CrB (Cmcm) / PBE0 / spin magnetic moment μS on the chromium atom: 1.33 μ_B
γ(H)-Bi2MoO6 / HSEsol / E_f: -1.60 eV/atom
Nb4AlC3 MAX phase / optB88-vdW / E_f: -0.62 eV/atom
γ-Ge3N4 (Fd-3m) / vdW-DF2 / calculated Eg^dir: 0.88 eV
scheelite-type CaMoO4 (I4_1/a) / B3LYP / aggregate shear modulus: 36.5 GPa / polycrystalline Young's modulus E: 94.2 GPa / isotropic transverse contraction ratio: 0.291 / C11: 135 GPa / C12: 51.3 GPa / C13: 47.7 GPa [observed: shear modulus = 39.9 GPa (powellite, single crystal, 298 K, isotropic average), Young's modulus = 103 GPa, Poisson's ratio = 0.29, C11 = 144 GPa (single crystal, 293 K), C12 = 66.4 GPa (tetragonal, single crystal, 298 K), C13 = 44.8 GPa (single crystal, 293 K)]
zinc-blende ZnSe (F-43m) / BLYP / cell volume per atom: 24.9 A^3/atom [observed: volume = 22.76 Å³/atom (diffraction)]
Ba3Tb2P4S16 (Pbcn) / HSEsol / cell parameter a: 19.001 Å / lattice parameter b: 10.236 Å / c: 12.564 Å [observed: a = 19.113, b = 10.261, c = 12.616 Å (293 K, diffraction, on the paper's own axes)]
scheelite-type BaMoO4 / B3LYP / cell volume per atom: 17.4 A^3/atom [observed: volume = 16.67 Å³/atom (298 K, diffraction)]
GaSb-I / optB86b-vdW / longitudinal sound speed: 4.00 km/s / shear sound velocity: 2.32 km/s / Debye temperature: 247 K [observed: longitudinal speed of sound = 4.26 km/s (298 K), transverse speed of sound = 2.52 km/s, Debye temperature = 265 K]
rutile TiO2 (P42/mnm) / r2SCAN+D3 / C33: 523 GPa / C44: 130 GPa / C66: 243 GPa [observed: C33 = 483.95 GPa (rutile, single crystal, 298 K), C44 = 124.4 GPa (rutile, single crystal, 298 K, adiabatic), C66 = 194 GPa (rutile, single crystal, 293 K)]
Fe2As (P4/nmm) / vdW-DF2 / cell volume per atom: 15.3 A^3/atom [observed: volume = 13.10 Å³/atom (diffraction)]
pyrite-type CoSe2 / GGA-PBE / E_f: -0.28 eV/atom [observed: formation enthalpy = -92.5 kJ/mol (298.15 K, from cell measurements at 343 to 431 K, electrochemical cell)]
rock-salt RbCl (Fm-3m) / revPBE+D3 / longitudinal sound speed: 2.95 km/s / shear sound velocity: 1.64 km/s / Debye temperature: 155 K [observed: longitudinal speed of sound = 3.094 km/s (rock salt, 300 K, Hill average from single-crystal stiffnesses, ultrasonic pulse), transverse speed of sound = 1.662 km/s (rock salt, 300 K, Hill average from single-crystal stiffnesses, ultrasonic pulse), Debye temperature = 165 K]
RbAuI3 (C2/m) / revPBE (remark: it relaxed far from the starting structure) / E_f: -0.70 eV/atom
Eu3Sb4S9 (Pnma) / PBE+D3 / total magnetic moment per atom: 1.29 Bohr magnetons per atom
LuIr2 (Fd-3m) / DFT-LDA / E_f: -0.80 eV/atom
Li2In2GeSe6 (Cc) / r²SCAN / cell volume per atom: 26.5 A^3/atom [observed: volume = 25.68 Å³/atom (296 K, diffraction)]
Ti2CS MAX phase / PBE+D3 / B0: 195 GPa [observed: bulk modulus = 191 GPa (MAX phase)]
L12 PdCu3 (Pm-3m) / PBE0 / cell parameter a: 3.712 Å [observed: a = 3.722 Å (L1_2)]
omeiite (OsAs2) / r2SCANh / cell volume per atom: 16.9 A^3/atom [observed: volume = 16.82 Å³/atom (diffraction)]
SrB6 (Pm-3m) / BLYP / cell parameter a: 4.221 Å [observed: a = 4.198 Å (cubic)]
bismuthinite (Bi2S3) (Pnma) / RPBE (remark: it relaxed far from the starting structure) / high-frequency dielectric constant: 7.21 [observed: electronic permittivity = 10.9 (orthorhombic)]
CuHg(SeO3)2 (P2_1/c) / vdW-DF2 / spin magnetic moment μS on the copper atom: 0.58 μ_B
L12 YbIn3 / HSE / cell parameter a: 4.682 Å [observed: a = 4.611 Å (diffraction)]